Simulation summary

r²SCAN gives hexagonal LaRh₂Zn₃ (P6/mmm) (uniaxially strained by +2% along [11̄00], zero transverse strain) an electronic DOS in a window of about ±0.2 eV centered on the Fermi energy of 0.480 states/eV per atom, a strain energy Es of 2.925 meV per atom and a stress along the uniaxial loading direction (positive for tension) of 2.682 GPa.

AM05 predicts that orthorhombic TiNiGe (Pnma) (+1.5% equibiaxial strain in (001), other strain components zero) has a strain energy Es of 7.010 meV per atom and a mean in-plane normal stress in the tension-positive convention of 5.428 GPa.

BEEF-vdW gives InGaP2O8 (C2) a ΔEf of -2.07 eV per atom.

HSE12s gives tetragonal SrAgZnSi₂ (I4̄m2) a calculated band gap of 0.00 eV.

SevenNet-0 (machine-learned potential) predicts that KIF6 (R-3) (remark: doubtful) has a compression modulus of 16 GPa.

GGA-PBEsol gives monoclinic Ba₃Sr₂N₂S₂ (Cm) a compression modulus of 42 GPa.

DD-r2SCANH predicts that Li2LaBiSe2S2 (P2/m) has a calculated band gap of 2.34 eV.

DFT-LDA predicts that Al5P4As (R3m) has a hole eff. mass (directional harmonic avg.) of 0.364 m0.

DFT-LDA predicts that monoclinic Y₂O₂IBr (C2/m) (remark: doubtful: it includes the strain energy of another functional's geometry) has a ΔEf of -3.22 eV per atom.

DFT-LDA gives tetragonal LuSc₃In₄ (I4/mmm) an electronic DOS in a window of about ±0.2 eV centered on the Fermi energy of 0.933 states/eV per atom.

In experiments on SrCO3 (Pnma), the volume is 12.84 Å³/atom (diffraction). r²SCAN gives monoclinic SrCO₃ (C2/m) an average volume per atom of 13.5 A^3/atom.

HSE03 predicts that rhombohedral KSbTe₂ (R3m) has a calculated minimum vertical band gap of 1.586 eV.

GGA-PBEsol predicts that tetragonal MgTi₂Sn (P4/mmm) (remark: without LO-TO splitting) has a highest Γ-point phonon frequency of 300 1/cm.

SCAN predicts that trigonal ScGaAl₂N₄ (P3m1) has a ΔEf of -1.41 eV per atom.

r²SCAN gives triclinic InGaAl₂AsPSb₂ (P1) a hole eff. mass (directional harmonic avg.) of 0.184 m0, a highest Γ-point phonon frequency of the simulation cell of 369.1 1/cm and an excess enthalpy over a mechanical mixture of P2 InGaAl₂P₂Sb₂ and P2 InGaAl₂As₂Sb₂ of 0.920 meV per atom.

MS0 gives orthorhombic Ru₃Al₂Si (Cmmm) a ΔEf of -0.77 eV per atom.

r²SCAN predicts that cubic FeCoAl₂ (Fm3̄m) has a compression modulus of 199 GPa.

HSE gives InGa2PAs2 (Cm) a calculated band gap of 1.18 eV.

HSE gives LT-ZrMo₂O₈ (under biaxial strain of -1.6% in the (001) plane) a calculated band gap of 4.65 eV.

r²SCAN gives tetragonal TiRhAg₂Al₈ (P422) (lattice fixed to that of TiRhCu₂Al₈) an average distance from each atom to its closest neighbor of 2.527 Å and a ⟨dNN⟩ (Ag site, 10-fold coordination) of 2.627 Å.

GGA-PBEsol gives orthorhombic In₃Al₂P₂As₃ (Imm2) (+4.5% shear deformation between [100] and [001]) a strain energy Es of 6.785 meV per atom and a shearing stress of 1.944 GPa.

r2SCAN0 gives orthorhombic RbNa₂AgO₂ (Pnnm) a calculated minimum vertical band gap of 4.160 eV.

Experiment gives unstrained Bi2Se2Te (R-3m) a volume of 29.43 Å³/atom (diffraction). GFN1-xTB (tight binding) gives skippenite (Bi2Se2Te) (R-3m) (-1.5% biaxial strain in the (0001) plane) an average volume per atom of 27.0 A^3/atom.

PET-OMat-S (machine-learned potential) predicts that monoclinic Sc₄Zr₂Pd₅Pt (C2/m) (remark: doubtful: the cell and its end members may not have kept one structure) has an excess enthalpy over a mechanical mixture of Immm Sc₂ZrPt₃ and Immm Sc₂ZrPd₃ of 5.479 meV per atom.